Simulation summary

PET-MAD-S 1.6 (machine-learned potential) predicts that Ga3AsSb2 (Imm2, orthorhombic) has a cell volume per atom of 26.7 Å³ per atom.
PBEsol predicts that cubic tungsten(VI) oxide has a cell volume per atom of 13.8 Å³ per atom. As measured, WO3 (P21/c) has a volume of 13.24 Å³/atom (diffraction).
MACE-MPA-0 (machine-learned potential) gives GaBiO3 (R3c, rhombohedral) a cell volume per atom of 12.6 Å³ per atom.
r2SCAN gives Rb2PdC2 (P-3m1, trigonal) a cell volume per atom of 26.5 Å³ per atom. Experimentally, Rb2PdC2 (P-3m1) has a volume of 26.30 Å³/atom (diffraction).
r2SCAN predicts that Al3InN4 (Pmmm, orthorhombic) has a cell volume per atom of 9.5 Å³ per atom.
SevenNet-0 (machine-learned potential) predicts that ZrTaC2 (R-3m, rhombohedral) has a cell volume per atom of 12.1 Å³ per atom.
PBEsol gives 2H-silicon carbide a cell volume per atom of 10.5 Å³ per atom. When SiC (P63mc) is measured, the volume is 10.34 Å³/atom (diffraction).
PET-OMAD-S+D3(BJ) (machine-learned potential) gives cubic perovskite barium stannate a cell volume per atom of 13.8 Å³ per atom. Experimentally, it has a volume of 13.87 Å³/atom (diffraction).
PBEsol predicts that WMo (Cmmm) has a cell volume per atom of 15.5 Å³ per atom.
PBE gives Sn2GeSiO8 (Pmmm, orthorhombic) a cell volume per atom of 10.8 Å³ per atom.
PBEsol gives GaAlSbAs (I2_12_12_1, orthorhombic) a cell volume per atom of 25.7 Å³ per atom.
SevenNet-0+D3(BJ) (machine-learned potential) gives NaLi5CdCl8 (Immm, orthorhombic) a cell volume per atom of 18.5 Å³ per atom.
SevenNet-l3i5+D3(BJ) (machine-learned potential) predicts that PdCdO3 (Cc, monoclinic) has a cell volume per atom of 13.6 Å³ per atom.
PET-OMat-S (machine-learned potential) gives Nb3O8 (Cmmm, orthorhombic) a cell volume per atom of 12.7 Å³ per atom.
MACE-MPA-0+D3(BJ) (machine-learned potential) gives W4MoS10 (Cm, monoclinic) a cell volume per atom of 17.6 Å³ per atom.
PBE gives KMnP (P4/nmm, tetragonal) (remark: not the ground state) a cell volume per atom of 25.6 Å³ per atom. When it is measured, the volume is 23.36 Å³/atom (diffraction).
rVV10 predicts that β-lead(II) oxide (Pbcm, orthorhombic) has a cell volume per atom of 20.0 Å³ per atom. Experimentally, it has a volume of 19.22 Å³/atom (diffraction).
PET-OMAD-S (machine-learned potential) predicts that Cd2ZnSeTe2 (Imm2) has a cell volume per atom of 30.0 Å³ per atom.
PBE+D3(BJ) gives ZrSnSe2S2 (P2/m, monoclinic) a cell volume per atom of 24.0 Å³ per atom.
PBE gives LuYIr6C4 (P6/mmm, hexagonal) a cell volume per atom of 13.1 Å³ per atom.
PBEsol gives Mg2Zn2S3Se (P3m1) a cell volume per atom of 21.7 Å³ per atom.
MACE-MPA-0 (machine-learned potential) gives W2CoB2 (Immm) a cell volume per atom of 10.4 Å³ per atom. When it is measured, the volume is 10.26 Å³/atom (diffraction).
rev-vdW-DF2 predicts that SnGeSb4Te8 (P2/m, monoclinic) has a cell volume per atom of 32.1 Å³ per atom.
PBEsol predicts that Ta2CrSi6 (C222, orthorhombic) has a cell volume per atom of 13.5 Å³ per atom.
PBE gives MgZn2O3 (Cm) a cell volume per atom of 12.5 Å³ per atom.
SevenNet-l3i5 (machine-learned potential) predicts that Hf2RuNi (Fm-3m, cubic) has a cell volume per atom of 16.7 Å³ per atom.
PBEsol gives CsRbSnI6 (F-43m, cubic) a cell volume per atom of 42.4 Å³ per atom.
PBE gives Ti2Cr6CN3 (C2, monoclinic) a cell volume per atom of 10.5 Å³ per atom.
PBE+D3(BJ) predicts that CdBiO2Br (P2_1/m, monoclinic) has a cell volume per atom of 20.2 Å³ per atom.
PBEsol gives Nb4Ag3Al6Si3 (Pmm2, orthorhombic) a cell volume per atom of 15.8 Å³ per atom.
PBE gives In6As2SbP3 (Cm, monoclinic) a cell volume per atom of 24.5 Å³ per atom.
PBE+D3(BJ) predicts that MoSTe (R3m, rhombohedral) has a cell volume per atom of 20.1 Å³ per atom.